First-principles data

nickel(II) oxide (I4/mmm), uud spin arrangement / MS-PBEl / net spin moment: 0.33 μB per atom
BaCrF6 (R-3m), opposite spins on successive (0001) layers / DFT (PBEsol) / maximum local spin moment: 1.882 μ_B / energy referenced to the state obtained from a ferromagnetic (FM) initial guess: 36.87 meV per Cr atom
HfZrTaS6 (P3m1), at the lattice parameters of HfZrTaSe6 / HSE06+D3(BJ) / calculated VBM–CBM gap: 0.00 eV
Fe3Ga (Pm-3n) / r²SCAN+rVV10 / density of states N(E) averaged over approximately E_F ± 0.2 eV: 0.506 states/eV per atom / spin polarization P close to the Fermi level: -22.02 % / maximum local spin moment: 2.636 μ_B; vs experiment: Fe3Ga (Fm-3m): ordered moment = 1.7 μB (for Fe)
ordered GaTe0.25S0.75 (Pm), +2.25% shear, axes [100] and [010] / SevenNet-0+D3(BJ) (machine-learned potential) / strain-induced change in total energy: 0.743 meV/atom / τ_shear: 0.447 GPa
La2NSF (C2/m) / DFT (PBEsol) / ΔE_f: -2.52 eV per atom
InTaO4 (Cmcm) / HSE06 hybrid DFT / bulk modulus B: 77 GPa; vs experiment: InTaO4 (P2/c): bulk modulus = 179 GPa (powder, X-ray diffraction under pressure)
Fe2Co3 (P3m1), -2% [0001] uniaxial strain / DFT (PBEsol) (remark: doubtful) / net spin moment: 1.89 μB per atom
tetragonal Nb5Ge3, under biaxial strain of -0.5% in the (100) plane / DFT (PBEsol) / density of states N(E) averaged over approximately E_F ± 0.4 eV: 0.447 states/eV per atom / strain-induced change in total energy: 1.036 meV/atom / average in-plane stress (tensile positive): -2.031 GPa
HfSTe (R-3m), at p = 8 GPa / r²SCAN+rVV10 / lattice parameter a: 3.649 Å / length of lattice vector c: 35.69 Å / ρ_calc: 8.187 g cm⁻³ / nearest-neighbor distance averaged over all atoms: 2.603 Å / d_min(Hf–first shell): 2.487 Å / longest Hf–neighbour distance in the first coordination sphere: 2.487 Å
SnGe7Se4Te4 (Pm) / r²SCAN+rVV10 / ΔE_f: -0.12 eV per atom
ZrSnPtS6 (P3m1) / rev-vdW-DF2 / atomic volume: 21.3 Å³/atom
Ga8Te5Se3 (Pm), Pm order with 19% unlike pairs / rev-vdW-DF2 / atomic volume: 28.6 Å³/atom
Ca4Co3Ir3Pb2 (R-3m), under biaxial strain of +1% in the (0001) plane / TASK / calculated VBM–CBM gap: 0.00 eV
LiLuRhSb (F-43m) / r2SCAN meta-GGA / C44: 75.16 GPa / Poisson's ratio (Hill): 0.280 / polycrystalline longitudinal sound velocity: 4.385 km/s / shear sound speed (polycrystalline): 2.425 km/s / Debye characteristic temperature from elastic data: 310.4 K
Pd6NiBi (P4/mmm), -2% uniaxial strain along [001] / DFT (PBEsol) / mean lateral strain ε_lat: 0.900 %
Mn3Cu3Se8 (R-3m), FM configuration / TASK / calculated VBM–CBM gap: 0.00 eV
β-molybdenum monoboride, +0.8% [010] uniaxial strain / DFT (PBEsol) (remark: doubtful: the k-mesh, or the interpolation on it, may be too coarse) / density of states N(E) averaged over approximately E_F ± 0.2 eV: 0.464 states/eV per atom / avg. Fermi velocity v_F: 5.686 10⁵ m/s
Ti4CrN4 (I4/m) / r2SCAN meta-GGA / atomic volume: 10.2 Å³/atom
MgGeO3 (R-3), R-3 order with 62% unlike pairs / DFT (PBEsol) / ΔE_f: -2.08 eV per atom; vs experiment: MgGeO3 (phase not stated): formation enthalpy = -2.5046 eV/atom (298 K)
KScS2 (P63/mmc) / SevenNet-l3i5 (machine-learned potential) / lowest optical-branch frequency at the BZ center (negative for an imaginary mode): 56.32 cm^-1
PdSeBr (C2/m) / rev-vdW-DF2 / ΔE_f: -0.41 eV per atom
Al3B2P5 (I-4m2) / r2SCAN meta-GGA / electron band mass: 0.36 m₀
HfTi2Cr2N5 (R3m), under biaxial strain of +0.8% in the (0001) plane / HSE12 / net spin moment: 0.54 μB per atom
Co2Pd2Ni3 (Cm), +4.5% shear, axes [010] and [100] / r2SCAN meta-GGA / density of states N(E) averaged over approximately E_F ± 0.2 eV: 0.879 states/eV per atom / spin polarization P close to the Fermi level: -72.80 % / maximum local spin moment: 2.069 μ_B
ordered WSe0.5Te1.5 (Pm), under biaxial strain of +2.25% in the (001) plane / r²SCAN+D3(BJ) / density of states N(E) averaged over approximately E_F ± 0.2 eV: 0.196 states/eV per atom / strain-induced change in total energy: 13.91 meV/atom / average in-plane stress (tensile positive): 3.731 GPa
PbRu2S6 (P-31m) / SevenNet-l3i5 (machine-learned potential) / ΔE_f: -0.29 eV per atom
MoNb9 (P4/mmm) / SevenNet-l3i5 (machine-learned potential) / lowest optical-branch frequency at the BZ center (negative for an imaginary mode): 23.86 cm^-1
CsHgTlCl6 (P312) / mBJ / electron band mass: 2.42 m₀
CaCuO2 (Cmmm), at 12 GPa / vdW-DF2 / calculated VBM–CBM gap: 0.00 eV; vs experiment: CaCuO2 (P4/mmm) at ambient pressure: band gap = 1.5 eV
Na4SrCS (P-6m2) / DFT (PBEsol) / atomic volume: 23.3 Å³/atom
AlSiO3 (P-31m), under biaxial strain of +0.5% in the (0001) plane / PET-MAD-S 1.6 (machine-learned potential) / strain-induced change in total energy: 0.715 meV/atom / average in-plane stress (tensile positive): 2.123 GPa